Simulation summary

In experiments on CaSiO3 (P-1), the volume is 12.56 Å³/atom (diffraction). Within DFT-HSE06, wollastonite (CaSiO3) (No. 2) is found to have a mean atomic volume of 13.3 Å^3/atom. Experiment gives CaSn(BO3)2 (R-3) a volume of 10.96 Å³/atom (diffraction). Within DFT-HSE06, CaSn(BO3)2 (No. 148) is found to have a mean atomic volume of 11.0 Å^3/atom. Within DFT-r2SCAN, NiRu5 (No. 38) is found to have a mean atomic volume of 13.1 Å^3/atom. Within DFT-r2SCAN, V2InN (No. 194) is found to have a mean atomic volume of 13.6 Å^3/atom. Within r2SCAN+rVV10, ZrNbTe4 (C2/m) is found to have a mean atomic volume of 28.8 Å^3/atom. ScZr4Te2Se6 (C2/m) was studied in DFT-r2SCAN, where its mean atomic volume equals 25.7 Å^3/atom. Experimentally, La2TiO5 (Pnma) has a volume of 15.46 Å³/atom (293 K, diffraction). Within DFT-r2SCAN, orthorhombic La2TiO5 is found to have a mean atomic volume of 15.5 Å^3/atom. BeGa2S4 (No. 82) was studied in DFT-r2SCAN, where its mean atomic volume equals 19.2 Å^3/atom. Measurements on Cu2MgSiS4 (Pmn21) find a volume of 18.83 Å³/atom (293 K, diffraction). Within DFT-r2SCAN, Cu2MgSiS4 (I-42m) is found to have a mean atomic volume of 18.6 Å^3/atom. La3Ni6Zn5 (Immm) was studied in DFT-r2SCAN, where its mean atomic volume equals 16.9 Å^3/atom. Within DFT-PBEsol, Ti2CoNi (No. 123) is found to have a mean atomic volume of 12.9 Å^3/atom. Y24Al7TcO48 (No. 1) was studied in DFT-r2SCAN, where its mean atomic volume equals 13.1 Å^3/atom. Within DFT-HSE06, ZnGaAsS (R3m) is found to have a mean atomic volume of 21.6 Å^3/atom. CuRh(SO4)2 (C2/m) was studied in DFT-HSE06, where its mean atomic volume equals 13.2 Å^3/atom. Within r2SCAN+rVV10, La2MgGeO6 (No. 148) is found to have a mean atomic volume of 11.6 Å^3/atom. Mg2HgCdSe4 (No. 31) was studied in r2SCAN+rVV10, where its mean atomic volume equals 27.3 Å^3/atom. NbMo2O6 (P42/mnm) was studied in DFT-r2SCAN, where its mean atomic volume equals 11.5 Å^3/atom. Sc11Ta3O24 (No. 1) was studied in DFT-r2SCAN, where its mean atomic volume equals 11.4 Å^3/atom. Within HSE06+D3, ScInTe3 (Cmc21) is found to have a mean atomic volume of 30.9 Å^3/atom. La3Ni4P4 (No. 71) was studied in r2SCAN+rVV10, where its mean atomic volume equals 17.1 Å^3/atom. Within HSEsol, Cs16TlAg7Nd8Br48 (No. 225) is found to have a mean atomic volume of 36.9 Å^3/atom. Sr3Er2O5Cl2 (No. 139) was studied in DFT-r2SCAN, where its mean atomic volume equals 18.4 Å^3/atom. BaWO4 (P21/c) was studied in r2SCAN+rVV10, where its mean atomic volume equals 14.5 Å^3/atom. Y3CuGeSe7 (No. 173) was studied in DFT-r2SCAN, where its mean atomic volume equals 23.5 Å^3/atom.